Calculated properties

When manganese antimonate [P-31m] is calculated with LDA+U, the largest on-site spin moment is 4.674 μB. Experiment gives MnSb2O6 (trigonal chiral P321) an ordered moment of 4.6 μB (for Mn, 2.6 K, neutron powder diffraction).